Calculated properties

When BiRhO3 (Pnma) is measured, the band gap is 1.3 eV (powder, diffuse reflectance). At the HSE06 level, orthorhombic BiRhO3 [Cmcm] shows a calculated VBM–CBM gap of 2.00 eV.

According to r²SCAN, tetragonal CuAg5 [P4/mmm] has a density of 10.22 g cm⁻³, a formation energy with respect to competing phases of 44 meV/atom, a cohesive energy of 3.00 eV atom⁻¹ and an electronic density of states at the Fermi level N(EF) of 0.26 per eV per atom.

At the r²SCAN level, orthorhombic Cu2ThSe3 [Cmcm] shows a bulk elastic modulus of 81 GPa.

According to r2SCAN+U, cubic V3(PO4)2 [P4332] has a formation enthalpy of -2.44 eV atom⁻¹.

At the r²SCAN level, a neutral Pt vacancy in orthorhombic Ba3Pt7Au8 [Cmmm] shows a change in total supercell magnetisation on introducing a vacancy of 0.00 μB.

At the HSE06+D3 level, Cu3VO4 [I-42m] shows a formation enthalpy of -1.18 eV atom⁻¹.

At the r²SCAN level, the (001) surface of Hf3Os2InBi [I4/mmm] (slab: large) shows a r2SCAN-calculated hydrogen adsorption energy ΔE_H of -0.02 eV.

In the lab, CuCl (F-43m) shows a density of 4.14 g/cm³ (γ, zincblende) and a cohesive energy of 596 kJ/mol (heats of formation). At the r²SCAN level, zinc-blende CuCl [F-43m] shows a density of 4.28 g cm⁻³ and a cohesive energy of 3.13 eV atom⁻¹.

According to r²SCAN, trigonal Hf18C12Te5 [P-31m] has a formation enthalpy of -0.91 eV atom⁻¹.

At the r²SCAN level, orthorhombic MgMn2Fe4Sn6 [Cmmm] shows a net magnetic moment μ of 0.00 Bohr magnetons per atom.

At the derived from HSE06, and from the study of a defect (r2SCAN, against HSE06's band edges) level, a Ca dopant on an Y site in orthorhombic Y3NbO7 [C2221] shows a distance from the dopant's acceptor transition level to the nearer of the VBM and CBM of 0.97 eV.

According to HSEsol, monoclinic HfTiO4 [P2/c] has a net magnetic moment μ of 0.00 Bohr magnetons per atom.

According to r²SCAN, triclinic LiCu5Mg3Zn4Al4Se16 [P1] has a bulk elastic modulus of 63 GPa.

At the HSE06 level, MnThU3N8 [I4mm] shows a calculated lowest direct bandgap of 0.90 eV.

At the r²SCAN level, triclinic Ba8Sr7Hg(O2)16 [P1] shows a bulk elastic modulus of 73 GPa.

According to r²SCAN, tetragonal Ta2ReSn(001) surface [P4/nmm] has a work function φ of 5.01 eV.

According to HSE06, 2H-VS2 [P63/mmc] has a calculated VBM–CBM gap of 0.64 eV.

Experiment gives Zn2SiO4 (R-3) a volume of 12.46 Å³/atom (diffraction). At the r2SCAN+rVV10 level, Zn2SiO4-II shows a mean atomic volume of 11.2 Å3/atom.

According to r²SCAN, triclinic HgIn32Sn8S31 [P1] has a net magnetic moment μ of 0.00 Bohr magnetons per atom.

At the r²SCAN level, Al7CrTa16O48 [Cmmm] shows a bulk elastic modulus of 252 GPa.

According to r²SCAN, monoclinic Pd2GaSi(101) surface [P21] has a work function φ of 4.81 eV.

At the r²SCAN level, L12 Pd3Au [Pm-3m] (remark: the magnetic order is undecided) shows a maximum on-site magnetic moment of 0.26 μB, a magnetisation μ0M of 0.14 T, a modulus of the electron spin polarization P(EF) of 34 % and a lowest energy among non-FM spin configurations, referenced to FM of 3 meV per magnetic atom.

At the r2SCAN+rVV10 level, cubic Bi12HfO20 [I23] shows a G-modulus of 36 GPa and a Young's modulus of 91 GPa.

At the r²SCAN level, tetragonal Ba4La2Cu5TaO14(101) surface [P4/mbm] shows a work function φ of 4.10 eV.